[DFT-PBEsol] Mg3Y3RhPd2 (P-62m): bulk modulus = 80 GPa
[r²SCAN+SOC] MoN (P63/mmc), As substituting for Mo (site 1 of 2), 1 in 16: density of states within about 0.4 eV of the Fermi level = 0.364 states/eV per atom
[hybrid DFT (HSE06)] Sr2MgPoO6 (#12), Po-site Br, 1 in 4 (remark: doubtful: the cell isn't fully relaxed): calculated widest gap near the Fermi level = 1.906 eV, calculated gap between filled and empty levels = 0.763 eV, net spin moment of the cell = 1 μB, largest spin moment on one atom = 0.136 μB
[hybrid DFT (HSE06)] SrCa2CuF8 (P-1) (remark: doubtful): calculated widest gap near the Fermi level = 5.409 eV
[hybrid DFT (HSE06)] scheelite-type BaMoO4 (I41/a), (001) surface, 9.5 Å film: ionization energy = 8.0 eV
[TM] SnHgS2 (P-3m1), (11-20) surface, 9.1 Å film: ionization energy = 5.1 eV
[DFT (r2SCAN)] hexagonal ZnTe (#186), Zn-site Hf, 1 in 18: lattice constant a = 4.338 Å, lattice constant c = 7.132 Å, mean distance from the doped site to its 4 nearest neighbours = 2.802 Å, change in volume per atom = 1.613 %
[DFT-PBEsol] WReS4, S-site I (site 3 of 4) in a sheet, 1 in 24 (remark: doubtful: a missing or small moment may come from starting with too little spin, or none): work function = 5.5 eV
[hybrid DFT (HSE06)] Ca2PdAl3 (#194), (10-10) facet, 14.5 Å film (remark: doubtful): density of states within about 0.2 eV of the Fermi level = 0.293 states/eV per atom
[WC] Rb2CoO3 (#64), (1 1 0) facet, 7.8 Å film (remark: not the ground state): largest spin moment on one atom = 2.385 μB
[DFT (r2SCAN)] CoPt2Pd (#166), (11-20) facet, 6.8 Å film: work function = 4.8 eV
[PET-OMat-S (machine-learned potential)] V (#227), (0 0 1) facet, 8.0 Å film: surface energy = 2.6 J/m2; vs experimental value: V (bcc, Im-3m): mean surface energy = 2.5 J/m²
[DFT (r2SCAN)] Zr4RuPd (#123), neutral Pd vacancy, 24-atom cell: density of states within about 0.4 eV of the Fermi level = 0.817 states/eV per atom
[r²SCAN+D3(BJ)] ZrSnSe4 (#11), two-dimensional crystal, 1 layer: electron affinity = 5.2 eV
[DFT (r2SCAN)] Ba2In5Al3 (#115), neutral Al vacancy (5-fold site), 30-atom cell: mean outward shift of the defect site's first shell of neighbours = -0.216 Å, largest shift of a host atom = 0.437 Å
[DFT (r2SCAN)] Ca3Ga4Si2 (C2/m): density of states within about 0.2 eV of the Fermi level = 0.266 states/eV per atom
[DFT-PBEsol] Li2SrSnSe4 (#121), (1 0 0) facet, 10.5 Å film: calculated band gap = 1.9 eV
[DFT-PBEsol] Pb7S2Te5 (P-1), Ge substituting for Pb (next to 3 S and 3 Te), 1 in 14: substitution energy = 0.8 eV
[HSE12+SOC] RbAlS2 (#40), (1 1 0) facet, 7.8 Å film (remark: doubtful: it includes the strain energy of another functional's geometry): surface energy = 0.6 J/m2
[BEEF-vdW] Zr4PN2 (#63), neutral P vacancy, 28-atom cell: density of states within about 0.4 eV of the Fermi level = 0.494 states/eV per atom
[PET-OMat-S (machine-learned potential)] Hf4VN4 (#87), (1 1 0) facet, 14.6 Å film: surface energy = 2.3 J/m2
[r²SCAN+rVV10] Nb3Mo (#123), neutral Mo vacancy, 32-atom cell, Mo-rich: defect formation energy = 3.3 eV
[PBEsol+DMFT] Rh8Co (I4/mmm) (remark: not the ground state): largest lasting moment of a d shell in the paramagnet = 0.795 μB, largest instantaneous moment of a d shell = 1.714 μB, mass enhancement of the quasiparticles = 1.401
[HISS] Ga2PAs, (010) film, about 14 Å thick ({11-20} on the underlying hexagonal axes), with N for the outermost As: calculated smallest direct gap = 1.193 eV
[SOGGA] Pd5CuIn4 (#123), (1 1 0) facet, 4.5 Å film: density of states within about 0.2 eV of the Fermi level = 0.522 states/eV per atom
[DFT (r2SCAN)] AlB2-type NbB2, Nb-site Re, 1 in 8: lattice constant a = 3.086 Å, lattice constant c = 3.325 Å, mean distance from the doped site to its 12 nearest neighbours = 2.429 Å, change in volume per atom = -0.964 %
[DFT (r2SCAN)] Zr2Ni2Si3 (#11): density of states within about 0.4 eV of the Fermi level = 0.432 states/eV per atom
[DFT-PBEsol] LiTaO3 (#63): volume = 14 Å³/atom; vs experimental value: LiTaO3 (R3c): volume = 10.56 Å³/atom (diffraction)
[MS1] Ti2MnFePt2Ga2 (#115), Pt-site Ir (site 2 of 2), 1 in 8 (remark: doubtful: it includes the strain energy of another functional's geometry): substitution energy = 0.0 eV
[HSE12s] TaIr3 (#166), (0001) facet, 17.8 Å film: work function = 5.5 eV
[DFT-PBEsol] Ca2Zn3Al (#8), Zn-site Ag (site 1 of 3), 8.33% Ag: density of states within about 0.4 eV of the Fermi level = 0.497 states/eV per atom
[BLYP+D3(BJ)] InGa2AlP4 (#156), (11-20) facet, 3.9 Å film: calculated band gap = 2.0 eV